{"compound": "CaGaIn intermetallic", "space_group": "P63/mmc, No. 194", "method": "SevenNet-l3i5 (machine-learned potential)", "shear modulus (Hill average) [GPa]": 11.57, "Young's modulus (Hill average) [GPa]": 31.57, "elastic constant C11 [GPa]": 67.93, "elastic constant C12 [GPa]": 43.40, "elastic constant C13 [GPa]": 33.62, "elastic constant C33 [GPa]": 34.28}
{"compound": "Ba3GeS4", "space_group": "P4/mmm", "method": "GGA-PBEsol", "formation energy [eV/atom]": -1.55}
{"compound": "Ti3InO", "space_group": "Cmcm", "method": "r²SCAN", "volume [Å³/atom]": 14.9}
{"compound": "In3Ga3P2As4", "space_group": "P3m1", "system": "+0.8% biaxial strain in the (11-20) plane", "method": "HSE06", "computed band gap [eV]": 0.72}
{"compound": "C18H18Cl2N2O2", "space_group": "P-1, No. 2", "system": "-1% biaxial strain in the (010) plane", "method": "HSE06+D3(BJ)", "computed smallest direct gap [eV]": 3.884, "hole mass (harmonic mean over directions) [m_e]": 2.869}
{"compound": "hafnium ruthenium germanide (Hf2RuGe)", "space_group": "P21/m, No. 11", "method": "HISS", "density of states within about 0.2 eV of the Fermi level [states/eV per atom]": 0.120}
{"compound": "lanthanum potassium sulfide (La5KS8)", "space_group": "I-4, No. 82", "method": "GGA-PBEsol", "remark": "doubtful", "hole mass (harmonic mean over directions) [m_e]": 0.768}
{"compound": "SiPtGe", "space_group": "Pnma", "method": "LDA", "density of states within about 0.4 eV of the Fermi level [states/eV per atom]": 0.419}
{"compound": "chalcopyrite MgSiN2", "space_group": "I-42d", "system": "-2.4% biaxial strain in the (001) plane", "method": "GGA-PBEsol", "strain normal to the (001) plane [%]": 3.687}
{"compound": "Sc5HfMn4", "space_group": "P4/mmm", "method": "GGA-PBEsol", "remark": "without LO-TO splitting", "highest zone-center phonon frequency [cm-1]": 237}
{"compound": "sodium lithium rhodium sulfide (NaLi2Rh3S6)", "space_group": "R-3, No. 148", "method": "MACE-MPA-0+D3(BJ) (machine-learned potential)", "volume [Å³/atom]": 16.0}
{"compound": "Pt2Ni2AgRu3 intermetallic", "space_group": "I4mm, No. 107", "method": "r²SCAN", "density [g/cm³]": 13.99, "mean distance to the nearest neighbour [Å]": 2.617, "lattice constant a [Å]": 3.835, "lattice constant c [Å]": 14.82, "mean distance from the Ag site to its 12 nearest neighbours [Å]": 2.680}
{"compound": "Mn4Co5", "space_group": "I4/mmm", "method": "GGA-PBEsol", "elastic constant C13 [GPa]": 109.1, "elastic constant C33 [GPa]": 206.2, "elastic constant C44 [GPa]": 139.0, "largest spin moment on one atom [μB]": 2.301, "Poisson's ratio (Hill average)": 0.232, "longitudinal speed of sound in a polycrystal [km/s]": 5.608}
{"compound": "platinum tin silicide (Pt2SnSi2)", "space_group": "P63/mmc, No. 194", "method": "HSE06", "volume [Å³/atom]": 17.5}
{"compound": "CoMnO2F2", "space_group": "Cmmm, No. 65", "method": "HSE06", "remark": "not the ground state; doubtful: it includes the strain energy of another functional's geometry", "formation energy [eV/atom]": -1.94}
{"compound": "ordered PtSe1.8Te0.2", "space_group": "Cm, No. 8", "system": "-2.4% uniaxial strain along [001]", "method": "r2SCAN+D3(BJ)", "lattice constant a [Å]": 12.44, "lattice constant b [Å]": 3.797, "lattice constant c [Å]": 13.70, "density [g/cm³]": 9.484, "mean distance to the nearest neighbour [Å]": 2.517, "shortest distance from Pt to its first shell of neighbours [Å]": 2.501}
{"compound": "TiCuSiP", "space_group": "P4/nmm, No. 129", "system": "on the lattice of ZrCuSiP", "method": "GAM", "density of states within about 0.2 eV of the Fermi level [states/eV per atom]": 0.321}
{"compound": "C7H7ClO4", "space_group": "P-1, No. 2", "system": "at 2 GPa", "lab value": "C7H7ClO4 (P-1): a = 3.729, b = 8.243, c = 13.056 Å (single crystal, 120 K, single-crystal diffraction, on the paper's own axes)", "method": "r2SCAN+D3(BJ)", "lattice constant a [Å]": 3.476, "lattice constant b [Å]": 7.916, "density [g/cm³]": 1.859, "mean distance to the nearest neighbour [Å]": 1.148, "shortest distance from H to its first shell of neighbours [Å]": 0.974, "longest distance from H to its first shell of neighbours [Å]": 1.082}
{"compound": "NbTaAl intermetallic", "space_group": "P63/mmc, No. 194", "method": "GGA-PBEsol", "density of states within about 0.2 eV of the Fermi level [states/eV per atom]": 0.690, "shear modulus (Hill average) [GPa]": 66.65, "Young's modulus (Hill average) [GPa]": 177.7, "elastic constant C11 [GPa]": 277.6, "elastic constant C12 [GPa]": 164.1, "elastic constant C13 [GPa]": 82.56}
{"compound": "copper antimony disulfide (CuSbS2)", "space_group": "R3m, No. 160", "lab value": "CuSbS2 (Pnma): optical gap 1.5 eV (surface oxidised to antimony oxide, optical measurements)", "method": "GGA-PBEsol", "computed band gap [eV]": 0.74}
{"compound": "magnesium molybdenum oxide (Mg2MoO5)", "space_group": "Cmcm, No. 63", "system": "at 15 GPa", "method": "TASK", "mean electron effective mass [m_e]": 1.27}
{"compound": "iridium indium sulfide (IrInS4)", "space_group": "P2/m, No. 10", "method": "PET-MAD-S 1.6 (machine-learned potential)", "formation energy [eV/atom]": -0.52}
{"compound": "Ni2Se3", "space_group": "P21/m", "method": "MACE-MPA-0 (machine-learned potential)", "lowest optical phonon at the zone centre (negative if imaginary) [cm⁻¹]": 61.15}
{"compound": "EuFCl", "space_group": "P4/nmm, No. 129", "system": "+1% uniaxial strain along [001]", "method": "MACE-MPA-0 (machine-learned potential)", "energy relative to the unstrained cell [meV/atom]": 0.321, "uniaxial stress, positive in tension [GPa]": 0.519}